DFT results

Q: What does MS0 give for PbCaF4 (I41/amd)?
A: The mean atomic volume is 15.5 Å³/atom.

Task: estimate the HSE06 result for intermetallic In4Pb (C2/m).
Answer: mean atomic volume 27.7 Å³/atom

Q: What does PBEsol give for the calcium zinc fluoride Ca2ZnF6 (P-3m1)?
A: The mean atomic volume is 11.6 Å³/atom.

Q: What does PET-MAD-S 1.6 (machine-learned potential) give for SrB2PtO6 (R-3) (at 2 GPa)?
A: The mean atomic volume is 11.4 Å³/atom.

Q: What does HSE06 give for BaAu2SiTe3Se (P1) (+0.8% uniaxial strain along [100])?
A: The mean atomic volume is 32.9 Å³/atom.

Q: What does r²SCAN give for GaInB2As3Sb (Cm)?
A: The mean atomic volume is 20.3 Å³/atom.

Q: What does SevenNet-0 (machine-learned potential) give for BiIn4Sb2Se (I-42m)?
A: The mean atomic volume is 36.9 Å³/atom.

Q: What does LDA give for Ti2SiC (P4/mmm)?
A: The mean atomic volume is 12.6 Å³/atom.

Q: What does BEEF-vdW give for SnAlAgTe2S2 (C2)?
A: The mean atomic volume is 30.3 Å³/atom.

Task: estimate the r²SCAN result for the lanthanum indium fluoride LaInF6 (Fm-3m) (+2% biaxial strain in the (001) plane).
Answer: mean atomic volume 22.2 Å³/atom

Task: estimate the PET-OMat-S (machine-learned potential) result for the sodium indium selenide NaInSe2 (R3m).
Answer: mean atomic volume 25.4 Å³/atom
Measurements on NaInSe2 (R-3m) find a volume of 23.79 Å³/atom (diffraction).

Task: estimate the r²SCAN result for intermetallic CoIn (Pm-3m).
Answer: mean atomic volume 15.0 Å³/atom

Task: estimate the PBEsol result for intermetallic Mg5CdZn4Sn2 (I4/mmm) (+0.8% biaxial strain in the (001) plane).
Answer: mean atomic volume 19.4 Å³/atom

Task: estimate the SevenNet-l3i5 (machine-learned potential) result for lithium hafnate (C2/m).
Answer: mean atomic volume 10.4 Å³/atom

Q: What does N12 give for LiNbO3-type MgTiO3 (R3c)?
A: The mean atomic volume is 10.0 Å³/atom.
Measurements on MgTiO3 (R-3) find a volume of 10.25 Å³/atom (diffraction).

Task: estimate the PBEsol result for MgZn3Ge4As8 (P1).
Answer: mean atomic volume 22.9 Å³/atom

Q: What does CHGNet 0.3.0+D3(BJ) (machine-learned potential) give for Be2MgSeS2 (Cc) (+2.4% uniaxial strain along [001])?
A: The mean atomic volume is 17.3 Å³/atom.

Task: estimate the PET-OMAD-S (machine-learned potential) result for rock-salt zinc(II) oxide (+1.5% biaxial strain in the (110) plane).
Answer: mean atomic volume 9.9 Å³/atom
In the lab, unstrained ZnO (P63mc) shows a volume of 11.90 Å³/atom (293 K, diffraction).

Q: What does PET-MAD-S 1.6+D3(BJ) (machine-learned potential) give for weberite-type TaLa3O7 (-2% uniaxial strain along [010])?
A: The mean atomic volume is 14.6 Å³/atom.

Q: What does PBEsol give for the barium lanthanum ruthenium oxide Ba2LaRuO6 (R-3) (remark: not the ground state)?
A: The mean atomic volume is 15.3 Å³/atom.
In the lab, Ba2LaRuO6 (P-1) shows a volume of 15.59 Å³/atom (diffraction).

Task: estimate the HISS+SOC result for intermetallic MgIr3 (Imm2) (at 3 GPa).
Answer: mean atomic volume 13.9 Å³/atom

Task: estimate the HISS result for Al5N2P3 (R3m) (-2.4% uniaxial strain along [11-20]).
Answer: mean atomic volume 15.7 Å³/atom

Task: estimate the MS0 result for monoclinic aluminium niobate (C2/m).
Answer: mean atomic volume 11.7 Å³/atom

Q: What does PBEsol give for TaCsOCl4 (C2)?
A: The mean atomic volume is 26.9 Å³/atom.

Task: estimate the PET-OMAD-S (machine-learned potential) result for the yttrium zirconium antimonide YZrSb2 (R-3m).
Answer: mean atomic volume 26.0 Å³/atom

Task: estimate the PET-OMAD-S (machine-learned potential) result for the lanthanum silver oxide La2Ag2O5 (C2/m) (at 4 GPa).
Answer: mean atomic volume 14.3 Å³/atom

Q: What does WC give for zinc-blende SiGe (+2.4% biaxial strain in the (111) plane)?
A: The mean atomic volume is 22.3 Å³/atom.

Task: estimate the BEEF-vdW result for intermetallic BaCaZn2In2 (P-3m1).
Answer: mean atomic volume 28.7 Å³/atom

Task: estimate the PBEsol result for AlBP2 (P-4m2).
Answer: mean atomic volume 15.7 Å³/atom

Q: What does r²SCAN give for V2CIn (P63/mmc)?
A: The mean atomic volume is 13.2 Å³/atom.

Task: estimate the PET-OMAD-S (machine-learned potential) result for the strontium hafnium sulfide Sr2HfS4 (Pbam) (+1% uniaxial strain along [010]).
Answer: mean atomic volume 24.2 Å³/atom

Task: estimate the PET-MAD-S 1.6 (machine-learned potential) result for the mercury thallium chloride HgTl2Cl2 (I4/mmm).
Answer: mean atomic volume 36.7 Å³/atom